1. CdZnIn4O8 (space group #119), nitrogen substitutional on oxygen (N_{O}) (next to 3 In and 1 Zn), 1 out of 16: PBE0 (remark: doubtful: the run may have ended in a false, metastable or unconverged electronic or spin state) calculated widest gap near the Fermi level 0.422 eV, calculated gap between filled and empty levels 0.000 eV, net spin moment of the cell 1 μB, largest spin moment on one atom 0.554 μB
2. Y3ScO6 (space group R3), Bi substituting for Y (site 2 of 3), 1 in 9: RPBE calculated widest gap near the Fermi level 3.522 eV, calculated gap between filled and empty levels 3.522 eV
3. SrCaTi2O6 (space group #121): GGA-PBEsol calculated widest gap near the Fermi level 2.253 eV, calculated gap between filled and empty levels 2.253 eV
4. Ge3Si3N8 (space group #146), sulfur substitutional on nitrogen (S_{N}) (next to 3 Ge), 1 out of 16: GGA-PBE calculated widest gap near the Fermi level 1.923 eV, calculated gap between filled and empty levels 0.000 eV
5. HgZn3S4 (space group P-4m2), under +1.2% of biaxial strain in the (001) plane (on the ordered crystal's own axes): HSE06@PBE calculated widest gap near the Fermi level 2.265 eV, calculated gap between filled and empty levels 2.265 eV
6. HfZr4O10 (space group #87): PBE0 calculated widest gap near the Fermi level 5.735 eV, calculated gap between filled and empty levels 5.735 eV
7. L-SbOF (space group Pnma): HSE06@PBE calculated widest gap near the Fermi level 4.211 eV, calculated gap between filled and empty levels 4.211 eV
8. rubidium molybdate (space group #2), tungsten substitutional on molybdenum (W_{Mo}), 1 out of 4: HSE06@PBE calculated widest gap near the Fermi level 6.290 eV, calculated gap between filled and empty levels 6.290 eV
9. Th2N2Se (space group I4/mmm), As substituting for Se, 1 in 5: HSE calculated widest gap near the Fermi level 1.676 eV, calculated gap between filled and empty levels 0.000 eV, net spin moment of the cell 1 μB, largest spin moment on one atom 0.295 μB
10. W2Se3Te (space group #2), neutral tellurium vacancy (V_{Te}), 24 atoms per supercell: HSE06@PBE calculated widest gap near the Fermi level 1.023 eV, calculated gap between filled and empty levels 1.023 eV
11. cesium triiodide (space group #62): r²SCAN+rVV10 calculated widest gap near the Fermi level 2.334 eV, calculated gap between filled and empty levels 2.090 eV [experiment: band gap 1.79 eV (single crystal)]
12. ZnAlInSe4 (space group #82), chlorine substitutional on selenium (Cl_{Se}), 1 out of 20: B3LYP calculated widest gap near the Fermi level 1.296 eV, calculated gap between filled and empty levels 1.144 eV, net spin moment of the cell 1 μB, largest spin moment on one atom 0.250 μB
13. Ga5ScN6 (space group R3): PBE0 calculated widest gap near the Fermi level 4.150 eV, calculated gap between filled and empty levels 4.150 eV
14. Mo4S3Se5 (space group Pm), As substituting for Se (site 2 of 5), 20% As: PBE+D3(BJ) calculated widest gap near the Fermi level 0.224 eV, calculated gap between filled and empty levels 0.000 eV
15. Sb4Se3Te3, S substituting for Se (6-fold site) in a sheet, 1 in 6: revTPSS calculated widest gap near the Fermi level 0.617 eV, calculated gap between filled and empty levels 0.617 eV
16. BiSbSe2Te, sulfur substitutional on selenium (S_{Se}) (next to 1 Bi and 2 Sb) in a sheet, 1 out of 8: PBE+D3(BJ) calculated widest gap near the Fermi level 0.938 eV, calculated gap between filled and empty levels 0.938 eV